DFT results

| Compound | Symmetry | System | lab value | Functional | Calculated band gap [eV] |
|---|---|---|---|---|---|
| triclinic InScRb₂I₄Br₂ | #2 | - | - | HSE06 | 2.90 |
| orthorhombic Al₃B₂As₅ | #44 | at the lattice parameters of Al₃B₂P₅ | - | r²SCAN | 0.48 |
| tetragonal TiSi₃C₄ | #115 | under an applied pressure of 4 GPa | - | AK13 | 1.72 |
| hexagonal BaAs (barium arsenide) | #187 | at the lattice parameters of BaSb | - | HSE06 | 0.52 |
| orthorhombic Ra₄TeSeF₄ | #65 | - | - | HSE06 | 3.41 |
| PbGe2SSeTe | I4mm | - | - | revTPSS | 0.44 |
| BeCd3Te4 | P3m1 | - | - | r²SCAN | 1.47 |
| tetragonal Ca₃AlN₃ (calcium aluminum nitride) | #123 | - | - | HSE06 | 0.00 |
| hexagonal intermetallic ZnZr₃ | #194 | at the lattice parameters of MgZr₃ | - | r2SCAN+SOC | 0.00 |
| orthorhombic intermetallic MoNi₂ | #63 | at the lattice parameters of MoRh₂ | - | HISS+SOC | 0.00 |
| orthorhombic K₂PtS₂ (potassium platinum sulfide) | #71 | under biaxial strain of +1% in the (010) plane | - | HSE06 | 2.37 |
| ZrMo2O8 | C2/c | -0.75% uniaxial strain along [001] | - | HSE06 | 4.35 |
| tetragonal Cu₂CaSiTe₄ | #121 | - | - | r2SCANh | 1.73 |
| K3Ta2SbO9 | P-3m1 | - | - | BLYP | 3.06 |
| tetragonal YC₂ | - | under uniaxial strain of -1% in the [110] direction | unstrained YC2 (CaC2 type (C11a), body-centred tetragonal, I4/mmm): band gap 0 eV (a metal, no gap) | HISS | 0.00 |
| tetragonal BaScAs (barium scandium arsenide) | #129 | - | - | HISS | 0.00 |
| Ca4Ag3AuSb4 | Imm2 | - | - | mBEEF | 0.00 |
| Cs2PtSTe | Imm2 | - | - | PBEsol | 0.96 |
| Zr4Ge2CN | P-3m1 | on the lattice of Zr4Sn2CN | - | r2SCAN+SOC | 0.00 |
| triclinic SiGeTe₂I₂ | #2 | - | - | r2SCAN+D3(BJ) | 0.86 |
| RaSr2Se3 | P-3m1 | +2% biaxial strain in the (11-20) plane | - | M05-2X | 5.15 |
| orthorhombic PbCdLa₂O₄Br₂ | #38 | - | - | PBEsol | 2.03 |
| In2Ga2NP2As | Pmm2 | - | - | OFR2 | 0.00 |
| tetragonal CaZnSi (calcium zinc silicide) | #109 | - | - | HISS | 0.00 |
| Mg6Cu2AuBi3 | Immm | - | - | HISS | 0.00 |
| tetragonal intermetallic HfAuAg₂ | #139 | - | - | rSCAN | 0.00 |
| Heusler ZrPd2Al | Fm-3m | +3% biaxial strain in the (001) plane, other dimensions held | unstrained ZrPd2Al (Heusler, Fm-3m): band gap 0 eV (a metal, no gap) | r²SCAN | 0.00 |
| B2 MnNi | #221 | - | MnNi (L1_0, P4/mmm): band gap 0 eV (a metal, no gap) | HISS | 0.00 |
| monoclinic intermetallic NiAl₅ | #12 | - | - | PBEsol | 0.00 |
| monoclinic CsAuTe₃ (cesium gold telluride) | #15 | - | - | HSE06 | 1.35 |
| tetragonal Ba₃In₂O₆ (barium indium oxide) | #139 | +2% biaxial (110) strain at constant perpendicular cell length | unstrained Ba3In2O6 (tetragonal, I4/mmm): band gap 2.8 eV (powder) | M08-SO | 4.31 |
| orthorhombic Ga₅AlN₆ (gallium aluminum nitride) | #65 | under biaxial strain of -2% in the (001) plane | - | MS-B86bl | 0.79 |